Simulation summary

| Crystal | Symmetry | Case | Functional | Remark | Result | observed |
|---|---|---|---|---|---|---|
| CdPbSe2 | R-3m | - | PBEsol | doubtful: the gap is so narrow that the bands may be inverted | harmonic mean of the directional hole effective masses 0.405 m0 | - |
| HAlO2 | Cmc21 | +1.6% biaxial strain in the (010) plane | GW (G0W0 from PBE) | - | computed band gap 8.00 eV | - |
| In4Ga2PNAs4 | C222 | - | SevenNet-0 (machine-learned potential) | - | mean atomic volume 24.7 Å³/atom | - |
| Hf3ZrS5Se3 | Pm | uniaxial strain ε = +4.5% along [100] | PBE+D3(BJ) | - | lattice parameter a 6.600 Å; unit-cell parameter b 3.627 Å; unit-cell parameter c 11.66 Å; volumetric mass density 6.093 g/cm3; mean nearest-neighbor separation 2.576 Å; minimum distance from Zr to its nearest neighbors 2.554 Å | - |
| Ag3Ga4 | I4/mmm | - | PET-OMAD-S (machine-learned potential) | - | C44 3.37 GPa; VRH Poisson's ratio 0.454; isotropic aggregate VP 3.150 km s⁻¹; aggregate shear-wave velocity VS 0.918 km s⁻¹; Debye temperature from elastic constants 121.1 K | - |
| GaTe | - | two-dimensional crystal, fixed GaSe cell | PBEsol | - | computed band gap 0.78 eV | - |
| ZnCr2O2Se2 | Cm | spins alternating (010) planes | PBEsol | - | mean atomic volume 15.4 Å³/atom | - |
| HfSi3N4 | P4/mmm | - | PBEsol | - | near-Fermi-level density of states (DOS, window half-width ≈ 0.2 eV) 0.363 states/eV per atom | - |
| TaCrN2 | P4/mmm | under biaxial strain of +1.5% in the (001) plane | SevenNet-l3i5 (machine-learned potential) | - | mean atomic volume 10.2 Å³/atom | - |
| In2AlN3 | P-3m1 | uniaxial strain ε = -1.2% along [11-20] | PBEsol | - | computed band gap 0.87 eV | - |
| Hf2TiSnS8 | - | two-dimensional crystal, +1.5% in-plane uniaxial strain perpendicular to the shortest lattice vector, other dimensions fixed | HSEsol | doubtful: the step to a band edge, which was taken from another method's bands, may not hold here | computed band gap 1.41 eV | - |
| cubic InP | F-43m | - | PBE | - | isotropic shear modulus μ (Hill approximation) 30.98 GPa; polycrystalline Young's modulus (Hill) 79.14 GPa; C11 86.47 GPa; C12 45.62 GPa; C44 40.96 GPa | shear modulus = 34 GPa, Young's modulus = 89 GPa, C11 = 101.1 GPa (zincblende, 300 K), C12 = 56.1 GPa (298 K), C44 = 46 GPa |
| RbSr3AsSe2 | P4/mmm | - | PET-OMat-S (machine-learned potential) | - | incompressibility 28 GPa | - |
| LiAg3O2 | R-3m | - | r²SCAN+D3(BJ)-ATM | - | formation enthalpy -0.58 eV/atom | - |
| Re3N | P-6m2 | +1% biaxial strain in the (11-20) plane | PBEsol | - | lattice parameter a 2.823 Å; unit-cell parameter c 7.179 Å; volumetric mass density 19.36 g/cm3; mean nearest-neighbor separation 2.293 Å; minimum distance from N to its nearest neighbors 2.156 Å; maximum first-shell bond length around nitrogen 2.167 Å | unstrained Re3N (P-6m2): a = 2.811, c = 7.154 Å |
| YLuSe2F2 | R-3m | under biaxial strain of -1.6% in the (0001) plane | PBEsol | - | computed band gap 1.60 eV | - |
| K2TaNbO6 | Amm2 | - | r2SCAN | - | formation enthalpy -2.89 eV/atom | - |
| CoNi3Cu2Sn2 | Pm | - | PBEsol | doubtful | maximum site-projected spin moment 0.385 μB | - |
| HfSn2SiO8 | Cmm2 | uniaxial strain ε = -0.75% along [010] | PBEsol | - | lattice parameter a 6.551 Å; unit-cell parameter b 6.521 Å; unit-cell parameter c 6.186 Å; volumetric mass density 7.189 g/cm3; mean nearest-neighbor separation 1.907 Å; minimum distance from Si to its nearest neighbors 1.812 Å | - |
| Pb4Sn2Sb2O13 | Imm2 | - | optB88-vdW | - | mean atomic volume 15.1 Å³/atom | - |
| FePdSb6 | C2/m | - | PBE | - | magnetization M 0.00 μ_B/atom | - |
| Li5F3Cl2 | R-3m | at 1.5 GPa | rev-vdW-DF2 | - | harmonic mean of the directional hole effective masses 0.845 m0 | - |
| TiFeRuO5 | P-1 | - | PBE+U | - | mean atomic volume 11.4 Å³/atom | - |
| D022 TaAl3 | - | under 16 GPa pressure | PBE+SOC | - | near-Fermi-level density of states (DOS, window half-width ≈ 0.2 eV) 0.123 states/eV per atom | - |
| ordered Hf0.2Ti0.8N | I4/m | under biaxial strain of -1.5% in the (100) plane | PBEsol | - | mean atomic volume 9.6 Å³/atom | - |
| CdSe | P63/mmc | - | PBEsol | - | isotropic shear modulus μ (Hill approximation) 13.02 GPa; polycrystalline Young's modulus (Hill) 36.79 GPa; C11 91.45 GPa; C12 60.14 GPa; C13 53.44 GPa; C33 117.5 GPa | CdSe (P63mc): shear modulus = 15.3 GPa, Young's modulus = 42 GPa |
| C15 ScAl2 | Fd-3m | - | LDA | - | mean atomic volume 17.0 Å³/atom | - |
| L10 NiMn | P4/mmm | - | r²SCAN+rVV10 | - | magnetization M 2.38 μ_B/atom | - |
| Pb3SnTe4 | P4/mmm | under biaxial strain of -1.2% in the (001) plane | PBE | - | mean atomic volume 34.0 Å³/atom | - |
| perovskite BaZrS3 | Pnma | -1.5% biaxial strain in the (010) plane | HSE06@PBE | - | computed smallest valence-to-conduction band gap at the same k-point 2.036 eV | unstrained BaZrS3 (Pnma): band gap = 1.78 eV (powder, diffuse reflectance) |
| TaCoMo | P3m1 | - | AM05 | - | magnetization M 0.64 μ_B/atom | - |
| ReMoO6 | P4/mmm | under biaxial strain of +2% in the (001) plane | PBEsol | - | near-Fermi-level density of states (DOS, window half-width ≈ 0.2 eV) 0.158 states/eV per atom | - |